{"formula": "SrPd2Ge2", "sg": "I4/mmm", "xc": "HSE06", "V/N [Å^3/atom]": 20}
{"formula": "ordered Mg0.5Zn0.5S", "sg": "I-42d, no. 122", "case": "at 2 gigapascals", "xc": "PBEsol", "V/N [Å^3/atom]": 20}
{"formula": "HfO", "sg": "P-62m, no. 189", "xc": "SevenNet-0 (machine-learned potential)", "V/N [Å^3/atom]": 12}
{"formula": "Cd4S3Te", "sg": "P-4m2", "xc": "vdW-DF2", "V/N [Å^3/atom]": 31}
{"formula": "HfPtSi", "sg": "F-43m, no. 216", "experimental value": "HfPtSi (Pnma): volume 15.91 Å³/atom (diffraction)", "xc": "r2SCAN", "V/N [Å^3/atom]": 19}
{"formula": "Ga4PNSb2", "sg": "Amm2", "xc": "PBEsol", "V/N [Å^3/atom]": 21}
{"formula": "CuPdAg4", "sg": "Pmmm, no. 47", "xc": "PBEsol", "V/N [Å^3/atom]": 15}
{"formula": "BaAu", "sg": "R-3m, no. 166", "experimental value": "BaAu (Pnma): volume 32.83 Å³/atom (diffraction)", "xc": "LAK", "V/N [Å^3/atom]": 44}
{"formula": "NaIrS2", "sg": "P-3m1, no. 164", "xc": "HSE06", "V/N [Å^3/atom]": 18}
{"formula": "Ca3MgAg5La3", "sg": "Imm2, no. 44", "xc": "HISS", "V/N [Å^3/atom]": 28}
{"formula": "LaYGeMoO8", "sg": "I-4, no. 82", "xc": "PBEsol", "V/N [Å^3/atom]": 13}
{"formula": "In3Al2P2As3", "sg": "R3m, no. 160", "case": "biaxially strained by +1% in the (0001) plane", "xc": "HSE06", "V/N [Å^3/atom]": 25}
{"formula": "PtPdAl2", "sg": "Fm-3m, no. 225", "xc": "PBEsol", "V/N [Å^3/atom]": 14}
{"formula": "InAlO3", "sg": "R3m, no. 160", "case": "at 12 gigapascals", "xc": "LDA", "V/N [Å^3/atom]": 10}
{"formula": "Sr2Bi2Se7", "sg": "Imma", "xc": "PBEsol", "V/N [Å^3/atom]": 30}
{"formula": "Sc2HfCu", "sg": "P4/mmm, no. 123", "case": "-0.5% [001] uniaxial strain", "xc": "BEEF-vdW", "V/N [Å^3/atom]": 20}
{"formula": "InAl2P2Sb", "sg": "P3m1, no. 156", "xc": "PBEsol", "V/N [Å^3/atom]": 24}
{"formula": "Mg3Zn2Se2Te3", "sg": "R3m, no. 160", "case": "biaxially strained by +3% in the (10-10) plane", "xc": "PBEsol", "V/N [Å^3/atom]": 29}
{"formula": "ZnSnP2", "sg": "P-4m2, no. 115", "case": "biaxially strained by -1% in the (001) plane", "xc": "PBEsol", "V/N [Å^3/atom]": 22}
{"formula": "La4Ga4SeS", "sg": "C2/m, no. 12", "xc": "r2SCAN", "V/N [Å^3/atom]": 25}
{"formula": "MgMn3SeTe3", "sg": "C2, no. 5", "xc": "optPBE-vdW", "V/N [Å^3/atom]": 30}
{"formula": "HfTa3N4", "sg": "Pmmm, no. 47", "xc": "r2SCAN", "V/N [Å^3/atom]": 11}
{"formula": "ordered Ba1.5Ca2.5Cd", "sg": "P1, no. 1", "xc": "HISS", "V/N [Å^3/atom]": 45}
{"formula": "GaAl5N4P2", "sg": "P3m1, no. 156", "case": "at 3 gigapascals", "xc": "rMS-RPBEl", "V/N [Å^3/atom]": 13}
{"formula": "TaZrWMo", "sg": "P4mm, no. 99", "xc": "HSE06", "V/N [Å^3/atom]": 18}
{"formula": "VGe2", "sg": "P6222", "xc": "PBEsol", "V/N [Å^3/atom]": 14}
{"formula": "Ti5W3", "sg": "Cmmm", "xc": "PET-MAD-S 1.6 (machine-learned potential)", "V/N [Å^3/atom]": 16}
{"formula": "ordered W0.5Mo0.5O3", "sg": "R3m, no. 160", "case": "at 8 gigapascals", "xc": "PBEsol", "V/N [Å^3/atom]": 13}
{"formula": "KAuO", "sg": "I4/mmm", "xc": "MACE-MPA-0 (machine-learned potential)", "V/N [Å^3/atom]": 24}
{"formula": "Zr4V4Al3Ga", "sg": "Amm2, no. 38", "xc": "HSE12+SOC", "V/N [Å^3/atom]": 17}
{"formula": "LiKMoSe4", "sg": "I-4, no. 82", "xc": "r²SCAN+rVV10", "V/N [Å^3/atom]": 36}
{"formula": "TiW2CN2", "sg": "Amm2, no. 38", "xc": "PBEsol", "V/N [Å^3/atom]": 10}